First-principles data

1. tetragonal Ca₂ZrF₈ (space group I4̄2m, #121), (110)-oriented surface: r²SCAN ionisation energy 9.3 eV
2. orthorhombic Ba₂Si₅N₈ (space group Pmn2₁, #31): r²SCAN heat of formation -1.4 eV per atom
3. orthorhombic Ba₂AgO₃ (space group Immm, #71), (110)-oriented surface: r²SCAN ionisation energy 3.9 eV
4. zinc-blende GaAs (space group F4̄3m, #216): DD-r²SCANH with spin-orbit coupling computed bandgap energy 1.3 eV [measured: band gap = 1.42 eV (zincblende, 300 K, spectroscopic ellipsometry)]
5. tetragonal Ag₂ZnGeTe₄ (space group I4̄, #82): r²SCAN crystallographic density Dx 5.87 g/cc, E_hull (compound itself excluded from the hull) -11 meV atom⁻¹, atomization energy per atom 2.74 eV per atom
6. tetragonal BaMn₂As₂ (space group I4/mmm, #139): r²SCAN bulk modulus K 50 GPa
7. hexagonal Nb₂Fe₃Co (space group P6₃/mmc, #194): the RPA on formation and cohesion (on r²SCAN's orbitals) (remark: from ferromagnetic hcp Co) E_f (RPA) -0.118 eV per atom
8. NaSrNiH6 (space group F-43m): r²SCAN heat of formation -0.4 eV per atom
9. monoclinic Hf₂Ti₂C₃ (space group C2/m, #12): r²SCAN cell volume per atom 13 Å³ per atom
10. cubic ZnCr₂O₄ (space group Fd3̄m, #227): r²SCAN bulk modulus K 200 GPa [measured: bulk modulus = 183.1 GPa (spinel)]
11. elpasolite Rb2KGaF6 (space group Fm-3m): r²SCAN computed Eg^dir 7.11 eV
12. CeTiGe (space group I4/mmm): r²SCAN crystallographic density Dx 6.30 g/cc, E_hull (compound itself excluded from the hull) -29 meV atom⁻¹, atomization energy per atom 4.90 eV per atom, N(EF) 0.45 per eV per atom
13. YIr3 (space group Pm-3m): r²SCAN net magnetization 0.0 μ_B/atom
14. tetragonal CuCrZrSe₄ (space group P4₁22, #91): r²SCAN crystallographic density Dx 5.67 g/cc, E_hull (compound itself excluded from the hull) 3 meV atom⁻¹, atomization energy per atom 4.34 eV per atom
15. NbCuSi (space group P4/nmm): r²SCAN cell volume per atom 14 Å³ per atom
16. orthorhombic Mg₁₁Mn₂O₁₃ (space group Immm, #71), (011)-oriented surface: r²SCAN+U (remark: may be polar) surface energy σ 1.4 J/m²
17. monoclinic LaTaO₄ (space group P2₁/c, #14): HSE06 computed Eg^dir 5.17 eV
18. rhombohedral Ba₂Zr₇O₁₆ (space group R3̄, #148): HSE06 computed Eg^dir 5.67 eV
19. orthorhombic LaCrSe₃ (space group Pnma, #62): r²SCAN+DMFT at 600 K with a fixed double counting relative DMFT spectral weight of the magnetic ions at the poorer gap edge (taken as 0 for no gap or a gap set by a wide band) 11 %, average long-lived magnetic moment of the Cr atoms from DMFT 3.24 μB
20. monoclinic LiLa(CN₂)₂ (space group P2₁/m, #11): r²SCAN modulus of rigidity (G) 28 GPa, E 75 GPa
21. monoclinic Bi₂FeGaO₆ (space group Pc, #7): r²SCAN+U cell volume per atom 12 Å³ per atom
22. Cd2TeSe (space group P-4m2): HSE06+D3 computed bandgap energy 1.4 eV
23. antifluorite Be₂C: r²SCAN computed bandgap energy 1.5 eV
24. tetragonal LuNi₄As₂ (space group P4₂/mnm, #136): PBEsol+DMFT at 600 K with a fixed double counting, paramagnetic energy gap from paramagnetic DMFT 0.0 eV, DMFT mass enhancement 1.41, DMFT electronic specific heat coefficient per formula unit 12.8 mJ/(mol K²), largest equal-time local moment ⟨m_z²⟩^(1/2) from dynamical mean-field theory (DMFT) 1.00 μB, maximum single-axis long-lived local moment of the paramagnetic phase from DMFT 0.09 μB
25. cubic NiSn₂ (space group Fm3̄m, #225), (110)-oriented surface, NSP calculation: r²SCAN surface energy σ 0.7 J/m²
26. monoclinic GaAl₃N₄ (space group Pm, #6): r²SCAN modulus of rigidity (G) 127 GPa, E 317 GPa
27. cubic MgMo₂O₄ (space group Fd3̄m, #227): r²SCAN+DMFT on the frontier bands at 600 K instantaneous local magnetic moment along one axis from DMFT on the frontier bands 2.92 μB
28. tetragonal Gd₄SnSe₃ (space group I4/mmm, #139): HSE06 computed bandgap energy 0.0 eV
29. D8₈ Mn₅Si₃, double counting: fixed, kelvin: 600: r²SCAN+DMFT at 600 K with a fixed double counting, paramagnetic energy gap from paramagnetic DMFT 0.0 eV [measured: Mn5Si3 (P63/mcm): band gap = 0 eV (metallic, no gap)]
30. trigonal Sc₃Sb₂S (space group P3̄m1, #164): r²SCAN bulk modulus K 78 GPa
31. CuAu-ordered GaAlAs₂ (space group P4̄m2, #115): r²SCAN heat of formation -0.5 eV per atom
32. rhombohedral CdZnTeSe (space group R3m, #160): G0W0 from r²SCAN (with r²SCAN's spin-orbit coupling added) computed min. direct gap (G0W0, incl. SOC) 1.68 eV, computed Eg,dir − Eg (G0W0+SOC) 0.00 eV